Computed values

## ordered GaP0.5As0.5 (P3m1, #156), (11-20) surface, 7.8 Å slab
DFT (PBEsol) results
VBM depth below vacuum: 5.35 eV

## galena (PbS) (Fm-3m, #225), (110) surface, 16.7 Å slab
RPBE results
electron affinity χ: 3.46 eV
measured: PbS (Fm-3m): electron affinity = 4.6 eV (300 K)

## In3Al3P2Sb4 (P3m1), Se substituting for P (next to 4 In), 1 in 6
DFT (PBE) results
substitution energy E_sub: -0.11 eV

## SiGeO4 (Cmmm), (010) surface, 15.5 Å film
revPBE results
remark: doubtful: it includes the strain energy of another functional's geometry
surface formation energy: 0.71 J m⁻²

## Co2Cu3 (Immm, #71), (001) surface, 18.4 Å slab
MEAM (force field) results
surface formation energy: 1.49 J m⁻²

## NiO (R-3m, #166)
DFT (PBEsol) results
theoretical largest gap near EF: 0.712 eV
theoretical ε(lowest unoccupied) − ε(highest occupied): 0.712 eV
measured: band gap = 3.5 eV (4 K, optical reflectivity)

## InSn (Cmme)
DFT (PBE) results
lattice parameter a: 4.569 Å
lattice parameter b: 4.634 Å
unit-cell edge length c: 10.56 Å
calculated density: 6.936 g/cc
average nearest-neighbour interatomic distance: 3.254 Å
shortest interatomic contact: 3.254 Å

## Nb2W3 (Fmmm, #69), neutral W monovacancy (V(W)) (14-fold site), 35-atom supercell, Nb-rich conditions
DFT (PBE) results
formation enthalpy: 3.91 eV

## ZrSSe (P63mc), neutral Se-on-Zr antisite, 24-atom cell
r2SCAN+rVV10 results
DOS near EF (about ±0.4 eV): 0.137 states/eV per atom

## ordered In0.4Al0.6As0.8Sb0.2 (R3m, #160)
DFT (PBEsol) results
G_VRH: 31.00 GPa
modulus of elasticity (Hill average): 79.45 GPa
single-crystal elastic constant C11: 107.5 GPa
single-crystal elastic constant C12: 39.41 GPa
single-crystal elastic constant C13: 33.63 GPa

## rock salt AgCl, (001) surface, 11.2 Å slab
PET-MAD-S 1.6 (machine-learned potential) results
surface formation energy: 0.21 J m⁻²

## LaIn3 (Pm-3m, #221), (111) surface, 10.8 Å slab
revPBE results
work function φ: 3.45 eV

## FeCoNi2 (Pmmm, #47)
DFT (PBEsol) results
net magnetic moment μ: 1.39 Bohr magnetons per atom

## fcc Cu
r2SCAN+D3(BJ) results
DOS near EF (about ±0.2 eV): 0.291 states/eV per atom
avg. Fermi velocity vF: 11.39 10⁵ m/s

## pyrite PdSe2, (001) surface, 6.3 Å slab
DFT-LDA results
DOS near EF (about ±0.2 eV): 0.265 states/eV per atom

## InGaAlAs3 (P3m1), (11-20) surface, 6.3 Å film
revPBE+D3(BJ) results
electron affinity χ: 4.54 eV

## PtCu2 (P-3m1)
DFT (PBEsol) results
DOS near EF (about ±0.2 eV): 0.365 states/eV per atom
avg. Fermi velocity vF: 8.148 10⁵ m/s

## LiMg3Ag4 (Im-3m, #229), neutral Ag-on-Mg antisite defect (Ag(Mg)), 32-atom supercell
DFT (PBE) results
average nearest-neighbor outward relaxation at the defect site: 0.020 Å
largest host-atom relaxation distance: 0.043 Å

## ordered Hf0.75Ti0.25N (Pm-3m, #221), neutral Ti-on-Hf antisite defect (Ti(Hf)), 32-atom supercell
r2SCAN meta-GGA results
DOS near EF (about ±0.4 eV): 0.355 states/eV per atom

## Cr2PAs (Pmn21), (100) surface, 4.7 Å film
PW91 results
remark: doubtful: it includes the strain energy of another functional's geometry
surface formation energy: 1.66 J m⁻²

## M'-YTaO4 (P2/c), (010) surface, 11.1 Å film
DFT (PBE) results
VBM depth below vacuum: 7.54 eV

## Mg2H2O3 (P-3m1, #164), neutral native O interstitial (O(i)), 28-atom cell, μi = μi(pure element)
r2SCAN+D3(BJ) results
formation enthalpy: 1.71 eV

## Cr2F5 (C2/c, #15), Mn incorporated on the Cr sublattice (Mn(Cr)) (6-fold site), on 1 of 8 sublattice sites
DFT-LDA results
net spin magnetic moment per cell: 29 μ_B
maximum local spin moment: 3.866 μ_B

## C54-TiSi2, (001) surface, 8.6 Å slab
DFT (PBE) results
DOS near EF (about ±0.2 eV): 0.771 states/eV per atom

## wurtzite MgTe (P63mc), (11-20) surface, 9.2 Å film
HSE06 hybrid DFT results
theoretical min. direct gap: 3.501 eV
measured: bulk MgTe (β, wurtzite, P63mc): band gap = 3.49 eV (direct)

## ordered Ga0.25In0.75N (P-43m, #215), Zn incorporated on the Ga sublattice (Zn(Ga)), on 1 of 4 sublattice sites
DFT (PBEsol) results
theoretical ε(lowest unoccupied) − ε(highest occupied): 0.000 eV

## CaFCl (P63/mmc, #194)
HSE06 hybrid DFT results
theoretical largest gap near EF: 7.065 eV
theoretical ε(lowest unoccupied) − ε(highest occupied): 7.065 eV

## ordered KCl0.5Br0.5 (P4/mmm, #123), (110) surface, 6.6 Å slab
DFT (PBE) results
VBM depth below vacuum: 6.13 eV

## ordered W0.5Mo0.5N (P3m1, #156), (11-20) surface, 8.7 Å slab
r2SCAN meta-GGA results
remark: doubtful: it includes the strain energy of another functional's geometry
surface formation energy: 1.25 J m⁻²

## alpha-quartz SiO2 (P3221, #154), neutral native O interstitial (O(i)), 27-atom supercell, O-rich conditions
r2SCAN meta-GGA results
remark: doubtful: it includes the strain energy of another functional's geometry
formation enthalpy: 2.43 eV

## Ta4InTe4Se4 (F-43m, #216), (001) surface, 16.8 Å slab
PET-OMat-S (machine-learned potential) results
surface formation energy: 0.18 J m⁻²

## 2H-WTe2, Br incorporated on the Te sublattice (Br(Te)), on 1 of 16 sublattice sites
rev-vdW-DF2 results
substitution energy E_sub: 0.13 eV